Pb2ZrTiO6 [R3m], -2% uniaxial strain along [0001] by PBEsol => electron effective mass m* 1.17 m_e
NaNCO [R3m, No. 160] by HSE06@PBE => calculated direct band gap 6.062 eV
MgGePBi [R3m], at 2 GPa by revPBE => Fermi velocity averaged over the Fermi surface 7.896 10⁵ m/s
AgLiCl₂ [P4/mmm, No. 123] by PBEsol+SOC => electron effective mass m* 0.30 m_e
scandium nitride [Fm3̄m, No. 225], constrained to the InN lattice by SevenNet-l3i5 (machine-learned potential) => bulk modulus B 107 GPa; vs experimental value: ScN (Fm-3m): bulk modulus 221 GPa (powder, synchrotron XRD in a diamond anvil cell to 53.9 GPa)
GaScMgC₂ [P4̄m2, No. 115] by LDA => V/N 13.9 Å3/atom
Au2CuSn [P3m1] by PBE (remark: doubtful) => Fermi velocity averaged over the Fermi surface 8.613 10⁵ m/s
AgNaBr₂ [P4/mmm, No. 123] by PET-MAD-S 1.6 (machine-learned potential) (remark: without LO-TO splitting) => ω_max(Γ) 176 cm-1
C54-titanium disilicide by PBE => V/N 14.2 Å3/atom; vs experimental value: volume 14.14 Å³/atom (diffraction)
InAl2P3 [P3m1], on the lattice of InAl2As3 by PW91 => calculated direct band gap 1.014 eV
zinc-blende GaSb [F-43m] by MS2 => mh* (harmonic average over directions) 0.062 m_e; vs experimental value: hole mass 0.4 m_e (cubic)
cubic perovskite strontium titanate by PET-MAD-S 1.6+D3(BJ) (machine-learned potential) => V/N 11.8 Å3/atom; vs experimental value: volume 11.91 Å³/atom (diffraction)
ordered Ta₀.₂₅Nb₀.₇₅Bi [Pmm2, No. 25] by PBE => V/N 23.3 Å3/atom
silicon dicarbide [P3̄m1, No. 164], (0001) biaxial strain, ε = -0.5% by Tersoff (force field) => lowest zone-center optical phonon frequency (negative if imaginary) 270.1 cm-1
AuNi₄La [P6̄m2, No. 187] by MACE-MPA-0 (machine-learned potential) => enthalpy of formation -0.29 eV/atom
SnZrGeSi₃N₈ [R3m, No. 160] by PBEsol => electron effective mass m* 0.23 m_e